First-principles data

Formula & Space group & System & experiment & Functional & Remark & Result \\
\hline
KAgTe & P4/nmm, no. 129 & - & - & DFT (PBEsol) & - & cell length a 4.720 Å; lattice parameter c 7.880 Å; calculated density 5.195 g cm⁻³; ⟨d$_{NN}$⟩ 3.080 Å; d$_{min}$(Te–first shell) 2.887 Å; maximum first-shell bond length around tellurium 2.887 Å \\
ordered GeSe$_{0.75}$S$_{0.25}$ & Cmc2$_1$, no. 36 & - & - & rev-vdW-DF2 & - & E$_{form}$ -0.3 eV atom⁻¹ \\
LiBeAs & P4/nmm & - & volume 14.57 Å³/atom (diffraction) & r2SCAN meta-GGA & - & cell volume per atom 15 Å3/atom \\
TaNb$_5$P$_6$ & Imm2, no. 44 & - & - & r2SCAN meta-GGA & - & D(E) averaged from about 0.4 eV below to about 0.4 eV above E$_F$ 0.217 states/eV per atom \\
Sc$_5$Ge$_3$ & P6$_3$/mcm, no. 193 & - & - & LDA (VWN) & - & D(E) averaged from about 0.4 eV below to about 0.4 eV above E$_F$ 0.701 states/eV per atom \\
rutile tin dioxide & - & (001) biaxial strain, ε = +1% & unstrained SnO2 (rutile, P42/mnm): highest zone-centre phonon 777 cm⁻¹ (single crystal, B2g mode) & PET-MAD-S 1.6 (machine-learned potential) & without LO-TO splitting & top zone-centre optical mode 742 cm^-1 \\
CdZnSSe & P3m1, no. 156 & - & - & DFT (PBEsol) & - & hole effective mass (harmonic mean over directions) 0.291 m0 \\
stishovite (silica) & P4$_2$/mnm, no. 136 & - & shear modulus 220 GPa (stishovite, 298 K, Voigt-Reuss-Hill average), Young's modulus 536.16 GPa (stishovite, 298 K, isotropic aggregate average from single-crystal elastic constants), C11 453 GPa (stishovite (rutile structure), 298 K), C12 207 GPa (stishovite, Brillouin scattering), C13 192 GPa (single crystal, Brillouin scattering) & DFT (PBE) & - & Hill shear modulus 201.6 GPa; Young's modulus (Voigt–Reuss–Hill average) 484.3 GPa; elastic tensor component C$_{11}$ 391.4 GPa; elastic tensor component C$_{12}$ 164.4 GPa; elastic tensor component C$_{13}$ 176.3 GPa \\